When BaSr2Ca3 (P4/mmm, no. 123) ((100) in-plane biaxial strain of -1%) is calculated with r²SCAN+D3(BJ), the density of states within about 0.2 eV of the Fermi level is 1.370 states/eV per atom, the energy relative to the unstrained cell is -0.234 meV/atom and the mean in-plane stress, positive in tension is -0.007 GPa.
We ran DFT-LDA on AuHgS (Cmcm, no. 63) and found that its density of states within about 0.2 eV of the Fermi level is 0.554 states/eV per atom.
When HfMoS2Te2 (P3m1, no. 156) is calculated with SCAN, the density of states within about 0.2 eV of the Fermi level is 0.293 states/eV per atom.
When AuAsSe (P21/m) is calculated with HSE06 hybrid DFT, the density of states within about 0.2 eV of the Fermi level is 0.347 states/eV per atom.
When RuB (P-6m2) (at 4.5 GPa) is calculated with DFT (PBEsol), the density of states within about 0.2 eV of the Fermi level is 0.263 states/eV per atom and the mean Fermi velocity is 6.846 10⁵ m/s.
We ran HSEsol on GeC (germanium carbide) (P-4m2, no. 115) and found that its density of states within about 0.2 eV of the Fermi level is 0.073 states/eV per atom.
When Mn2Fe3Pt2Ni3 (P4/mmm) is calculated with WC (remark: doubtful), the density of states within about 0.2 eV of the Fermi level is 0.755 states/eV per atom, the spin polarisation near the Fermi level is -4.74 % and the largest spin moment on one atom is 3.311 μB.
When ErZrBi (P4/nmm, no. 129) (P = 6 GPa) is calculated with DFT (PBEsol) (remark: doubtful: the cells may be in different spin or electronic states, so their differences needn't come from the stated change), the density of states within about 0.2 eV of the Fermi level is 3.289 states/eV per atom, the spin polarisation near the Fermi level is -79.23 % and the largest spin moment on one atom is 2.438 μB.
When AuPd4 (Immm) is calculated with DFT (PBEsol), the density of states within about 0.2 eV of the Fermi level is 1.809 states/eV per atom and the energy relative to the I4/mmm structure is -3.64 meV/atom.
We ran r2SCAN meta-GGA on Ti3Ir2NiGa2Al (Amm2, no. 38) and found that its density of states within about 0.2 eV of the Fermi level is 0.210 states/eV per atom.
When Co3Pd5 (Pmm2, no. 25) is calculated with r2SCAN meta-GGA, the density of states within about 0.2 eV of the Fermi level is 0.912 states/eV per atom, the spin polarisation near the Fermi level is -64.87 % and the largest spin moment on one atom is 2.179 μB.
When Ag3Pd3InSb (Imm2, no. 44) ((010) in-plane biaxial strain of -1.2%) is calculated with vdW-DF3-opt2, the density of states within about 0.2 eV of the Fermi level is 0.383 states/eV per atom.
We ran DFT (PBEsol) on AuInO2 (R-3m, no. 166) (with the lattice vectors of AgInO2) and found that its density of states within about 0.2 eV of the Fermi level is 0.185 states/eV per atom and its mean Fermi velocity is 2.069 10⁵ m/s.
We ran TM on Sn2Te3 (R-3m, no. 166) ((0001) in-plane biaxial strain of +3.6%) and found that its density of states within about 0.2 eV of the Fermi level is 0.515 states/eV per atom.
When Y2Pt3PdAl2 (P3m1) is calculated with HSE06 hybrid DFT, the density of states within about 0.2 eV of the Fermi level is 0.446 states/eV per atom.
When PdPtNiTe6 (P312, no. 149) is calculated with PBEsol+SOC, the density of states within about 0.2 eV of the Fermi level is 0.469 states/eV per atom.
When MoCr2C (Cmcm, no. 63) is calculated with r2SCAN meta-GGA, the density of states within about 0.2 eV of the Fermi level is 0.700 states/eV per atom.
In experiments on unstrained NaFeF3 (Pnma), the ordered moment is 4.242 μB (for Fe, powder neutron diffraction). We ran WC on NaFeF3 (Cmcm) (+2% uniaxial strain along [010]) and found that its density of states within about 0.2 eV of the Fermi level is 0.582 states/eV per atom, its spin polarisation near the Fermi level is -100 % and its largest spin moment on one atom is 3.394 μB.
When HfZrNbN3 (P3m1, no. 156) is calculated with r²SCAN-L, the density of states within about 0.2 eV of the Fermi level is 0.349 states/eV per atom.
When PtIrCu2Al6 (P3m1, no. 156) is calculated with vdW-DF-cx, the density of states within about 0.2 eV of the Fermi level is 0.209 states/eV per atom.
When Hf3RhFe2Al3 (P-62m) is calculated with r2SCAN meta-GGA, the density of states within about 0.2 eV of the Fermi level is 0.727 states/eV per atom, the shear modulus (Hill average) is 59.66 GPa, the Young's modulus (Hill average) is 159.4 GPa, the elastic constant C11 is 234.5 GPa, the elastic constant C12 is 118.1 GPa and the elastic constant C13 is 143.0 GPa.
We ran r²SCAN+rVV10 on TiOCl (titanium(III) oxychloride) (Pmmn, no. 59) (-2.25% axial strain along [010] at fixed cross-section) (remark: doubtful: the average over energy may be far from the value at the Fermi level itself, and can even change the other way) and found that its density of states within about 0.2 eV of the Fermi level is 0.499 states/eV per atom.
When NiAs-type AlAs (P63/mmc) (+1% biaxial strain in the (0001) plane) is calculated with DFT (PBEsol), the density of states within about 0.2 eV of the Fermi level is 0.187 states/eV per atom, the mean Fermi velocity is 7.109 10⁵ m/s, the energy relative to the unstrained cell is 1.224 meV/atom and the mean in-plane stress, positive in tension is 1.292 GPa.
When Zr3GaN (Cmcm, no. 63) ([001] axis strained uniaxially by -2%) is calculated with AM05, the density of states within about 0.2 eV of the Fermi level is 0.618 states/eV per atom.